crystal & space group & system & functional & remark & computed bandgap energy [eV] & expt. \\
\hline
NiAl$_3$ & R$\bar{3}$m & -1.5% biaxial strain in the (0001) plane & DFT (LDA) & - & 0.00 & unstrained NiAl3 (Pnma): band gap 0 eV (metallic, no gap) \\
β-quartz SiO$_2$ & - & +2% biaxial strain in the (10-10) plane, other dimensions held & DFT (LDA) & - & 5.43 & unstrained SiO2 (phase not stated): band gap 9.2 eV \\
arsenopyrite (FeAsS) & - & +2.25% shear strain between [100] and [010] & DFT-HSE06 & doubtful: the step to a band edge, which was taken from another method's bands, may not hold here & 1.52 & unstrained FeAsS (P21/c): band gap 0.78 eV \\
H$_2$CdSnO$_4$ & P2/m & on the lattice of H2CdGeO4 & DFT-PBEsol & - & 1.64 & - \\
ScZnInO$_4$ & R3m & - & mBJ & - & 3.40 & - \\
YInAlGaO$_6$ & R3 & - & DFT-PBEsol & - & 2.80 & - \\
cubic SrTiO$_3$ & - & +1% biaxial strain in the (001) plane & DFT-PBE & - & 1.75 & unstrained SrTiO3 (Pm-3m): band gap 3.2 eV (bulk) \\
ordered AlTe$_{0.5}$Se$_{0.5}$ & - & freestanding sheet & HSE06@PBE & - & 2.19 & - \\
Pb$_3$S$_2$Se & P$\bar{3}$m1 & -1% biaxial strain in the (0001) plane & DFT-HSE06 & - & 0.54 & - \\
NaSrIn3P4 & P-43m & - & DFT-HSE06 & - & 0.97 & - \\
Mg4ZnO5 & I4/m & - & DFT-r2SCAN & - & 4.09 & - \\
SbPbBiO$_6$ & P312 & - & PBEsol0 & - & 2.50 & - \\
Si-XII & - & +1% uniaxial strain along [0001], other dimensions held & DFT-r2SCAN & - & 0.00 & unstrained Si (phase not stated): band gap 1.1 eV (indirect, bulk) \\
ZnO & P42/mnm & - & DFT-PBEsol & - & 0.69 & ZnO (phase not stated): band gap 3.37 eV (intrinsic ZnO) \\
ordered PbHf$_{0.5}$Ti$_{0.5}$O$_3$ & Fm$\bar{3}$m & +0.75% biaxial strain in the (001) plane & GW (G₀W₀@PBE) & - & 2.68 & - \\
Si2CO6 & C222 & - & r²SCANh & - & 7.54 & - \\
rock-salt AgCl & Fm-3m & -2% biaxial strain in the (111) plane & GW (G₀W₀@PBE) & - & 2.34 & unstrained AgCl (Fm-3m): band gap 3.2 eV (298 K) \\
In$_3$PAs$_2$ & I$\bar{4}$m2 & - & PBE0 & - & 1.35 & In3PAs2 (alloy, F-43m): band gap 0.7 eV (0 K, transmission edge and photoluminescence) \\
ordered W$_{0.5}$Mo$_{0.5}$O$_3$ & P4/n & - & HSE06@PBE & - & 2.16 & - \\
Pd2Si & P63/mmc & - & AM05 & - & 0.00 & Pd2Si (P-62m): band gap 0 eV (a metal, no gap) \\
Al$_3$NO$_3$ & R$\bar{3}$m & - & DFT-PBEsol & - & 4.07 & - \\
TiMo$_4$Cr$_3$N$_8$ & P3m1 & at 8 GPa & LAK & - & 0.00 & - \\
Zn5SSe4 & R3m & -0.5% biaxial strain in the (0001) plane & WC & - & 1.43 & ZnS0.2Se0.8 (P63mc): band gap 2.84 eV (nanostructure, UV-vis absorption edge) \\
TiNbVN$_3$ & P3m1 & - & DFT-PBE & - & 0.00 & - \\
ScTaO4 & I-4m2 & - & PBE0 & - & 4.91 & - \\
ordered GaSe$_{0.75}$S$_{0.25}$ & Pm & - & PBE+D3(BJ) & - & 0.95 & - \\
AgThCuS$_3$ & Cmcm & - & DFT-HSE06 & - & 2.61 & - \\
Ga$_3$NPAs & P3m1 & - & DFT-r2SCAN & - & 0.00 & - \\
cubic BN & - & +3% biaxial strain in the (111) plane, other dimensions held & DFT-r2SCAN & - & 4.84 & unstrained BN (zincblende, F-43m): band gap 6.17 eV \\
CsKMnF$_6$ & F$\bar{4}$3m & on the lattice of CsRbMnF6 & DFT-PBEsol & - & 2.54 & - \\
YScInN$_3$ & Imm2 & - & TASK & - & 2.11 & - \\
KSnSb & P63mc & - & DFT-HSE06 & - & 0.66 & band gap 0.54 eV (powder, diffuse reflectance) \\